DFT results

- BaWS4 (I41/amd): PET-MAD-S 1.6 (machine-learned potential) (remark: without LO-TO splitting) highest optical phonon frequency at Γ 493 cm⁻¹
- hexagonal palladium monotelluride, (10$\bar{1}$0)-plane biaxial strain: +1.2%: DFT-PBEsol (remark: without LO-TO splitting) highest optical phonon frequency at Γ 174 cm⁻¹
- Mg$_{4}$NiRh (Cmmm), (010)-plane biaxial strain: -3%: PET-OMat-S (machine-learned potential) (remark: without LO-TO splitting) highest optical phonon frequency at Γ 328 cm⁻¹
- In$_{2}$BiSbS$_{6}$ (Pmn2$_{1}$), (100)-plane biaxial strain: +0.75%: MACE-MPA-0 (machine-learned potential) (remark: without LO-TO splitting) highest optical phonon frequency at Γ 329 cm⁻¹
- HgZn$_{5}$S$_{3}$Se$_{3}$ (P3m1): PET-OMat-S (machine-learned potential) (remark: without LO-TO splitting) highest optical phonon frequency at Γ 313 cm⁻¹
- LaLuSbTe (R3m): DFT-PBEsol (remark: without LO-TO splitting) highest optical phonon frequency at Γ 157 cm⁻¹
- TiAlC$_{2}$ (P$\bar{6}$m2): DFT-HSE06 (remark: without LO-TO splitting) highest optical phonon frequency at Γ 650 cm⁻¹
- CaCo2Si2 (I4/mmm), +1.2% biaxial strain in the (001) plane: DFT-HSE06 (remark: without LO-TO splitting) highest optical phonon frequency at Γ 394 cm⁻¹
- TiAuAl2 (P4/mmm): DFT-PBEsol (remark: without LO-TO splitting) highest optical phonon frequency at Γ 350 cm⁻¹
- K$_{3}$GeSe$_{3}$ (C2/m), (010)-plane biaxial strain: -1.2%: DFT-r2SCAN (remark: without LO-TO splitting) highest optical phonon frequency at Γ 300 cm⁻¹
- Hf$_{4}$CB$_{3}$ (Pm$\bar{3}$m): SevenNet-l3i5 (machine-learned potential) (remark: without LO-TO splitting) highest optical phonon frequency at Γ 540 cm⁻¹
- cadmium oxide (R3m): PET-OMAD-S (machine-learned potential) (remark: without LO-TO splitting) highest optical phonon frequency at Γ 438 cm⁻¹; vs experiment: CdO (rocksalt, Fm-3m): highest zone-centre phonon = 262 cm⁻¹ (infrared measurements)
- Y$_{6}$Co$_{4}$NiPd (I4/mmm), under uniaxial strain of -2.4% in the [100] direction: DFT-r2SCAN (remark: without LO-TO splitting) highest optical phonon frequency at Γ 200 cm⁻¹
- Ti$_{4}$BN$_{3}$ (R$\bar{3}$m): PET-OMAD-S (machine-learned potential) (remark: without LO-TO splitting) highest optical phonon frequency at Γ 693 cm⁻¹
- C2GeSi7 (Imm2): DFT-PBEsol (remark: without LO-TO splitting) highest optical phonon frequency at Γ 615 cm⁻¹
- HfTi2C3 (P-3m1): PET-MAD-S 1.6 (machine-learned potential) (remark: without LO-TO splitting) highest optical phonon frequency at Γ 658 cm⁻¹
- Li$_{2}$Ga (Cmcm): DFT (LDA) (remark: without LO-TO splitting) highest optical phonon frequency at Γ 448 cm⁻¹
- AuAgIn (F$\bar{4}$3m): DFT (LDA) (remark: without LO-TO splitting) highest optical phonon frequency at Γ 160 cm⁻¹
- KIrS2 (R-3m): r²SCAN+D3(BJ)-ATM (remark: without LO-TO splitting) highest optical phonon frequency at Γ 351 cm⁻¹
- Cs$_{4}$TlI$_{4}$Cl (I4), under uniaxial strain of +0.8% in the [100] direction: DFT-PBEsol (remark: without LO-TO splitting) highest optical phonon frequency at Γ 110 cm⁻¹
- Li$_{2}$CaTiO$_{4}$ (I$\bar{4}$2m): DFT-PBEsol (remark: without LO-TO splitting) highest optical phonon frequency at Γ 708 cm⁻¹
- WMo3N4 (P3m1): DFT-PBEsol (remark: without LO-TO splitting) highest optical phonon frequency at Γ 735 cm⁻¹
- CaIrO3-type magnesium metasilicate, shear strain of +3.38% between the [010] and [100] directions: DFT-r2SCAN (remark: without LO-TO splitting) highest optical phonon frequency at Γ 831 cm⁻¹; vs experiment: unstrained MgSiO3 (R-3): highest zone-centre phonon = 802 cm⁻¹ (powder, 293 K, Raman spectroscopy)
- LaY$_{2}$NC$_{2}$ (P$\bar{3}$m1), (0001) plane strained biaxially by +2%, remaining dimensions unchanged: PET-OMAD-S (machine-learned potential) (remark: without LO-TO splitting) highest optical phonon frequency at Γ 505 cm⁻¹